Crystal, Symmetry, System, Functional, Calculated Eg [eV], experiment
TaNbW2, "C2/m, monoclinic", ordered C2/m structure with 44% unlike-atom pairs, revPBE, 0.00, -
cubic boron arsenide, "F-43m, cubic", ε_biax = -1.6% in the (001) plane, GFN1-xTB (tight binding), 1.06, "unstrained BAs (cubic (zinc blende), F-43m): band gap 1.82 eV (single crystal, 300 K, UV-visible absorption)"